rutile-type CrO2 by SCAN => longitudinal sound speed 9.17 km s⁻¹, transverse acoustic velocity 4.94 km s⁻¹, θD 762 K
UB4 (P4/mbm) by PBE+D3 => lattice parameter a 6.965 angstrom, unit-cell parameter c 3.916 angstrom; vs measured: a = 7.075, c = 3.979 Å (UB4 type, X-ray diffraction)
copper metaborate CuB2O4 by r2SCAN0 => local spin moment on Cu 0.80 μB
Cs2Hg3S4 (Ibam) by PBE => volume 31.4 Å³ per atom; vs measured: volume = 29.19 Å³/atom (293 K, diffraction)
ulexite (NaCaB5O6(OH)6·5H2O) by vdW-DF3-opt2 => elastic modulus C33 70.4 GPa, elastic modulus C44 20.3 GPa, elastic modulus C66 15.1 GPa
cubic yttrium iron oxide (Y3Fe5O12) (Ia-3d, No. 230) by BLYP => calculated direct band gap 0.67 eV; vs measured: band gap = 3.0 eV
t-Te, at the r2SCAN+rVV10 geometry by G0W0 from PBE => calculated direct band gap 0.43 eV; vs measured: band gap = 0.34 eV (300 K)
xenotime YPO4 (I41/amd, No. 141) by HSE06+D3 => ω_max(Γ) with LO-TO splitting 1218 1/cm
Li4GeS4 (Pnma), on the r2SCAN structure by evGW0 => calculated band-gap energy 4.81 eV; vs measured: band gap = 4.13 eV (orthorhombic)
trigonal titanium bromide (TiBr2) (P-3m1, No. 164) by r2SCAN+U+rVV10 => local spin moment on Ti 1.61 μB
spinel FeCr2S4 (Fd-3m) by r2SCANh => local spin moment on Fe 3.39 μB, local spin moment on Cr 2.77 μB; vs measured: ordered moment = 4.2 μB (for Fe, at 4.2 K, by neutron diffraction, on a powder), ordered moment = 2.64 μB (cubic spinel, for Cr, 4 K, neutron powder diffraction)
KCu3S2 (C2/m) by HSE06 => calculated direct band gap 1.58 eV; vs measured: band gap = 1.46 eV (powder, UV-vis absorption)
alpha-Na2MoO4 by PBE+U => lattice parameter a 9.222 angstrom; vs measured: a = 9.109 Å (298 K, diffraction)
B1 SrO, based on the r2SCAN crystal structure by PBEsol (remark: on the structure from r²SCAN, of the electrons alone, at long wavelengths) => refractive index (RI) 1.96, optical anisotropy Δn 0.000; vs measured: refractive index = 1.87 (rock-salt, at 589 nm)
orthorhombic cesium zinc tin selenide (Cs2ZnSn3Se8) (P212121, No. 19), at the r2SCAN+rVV10 geometry by LC-ωPBE => calculated band-gap energy 6.57 eV; vs measured: band gap = 2.12 eV (orthorhombic)
Cs2CuNbSe4 (Fddd) by LAK => formation energy from the elements -1.19 eV per atom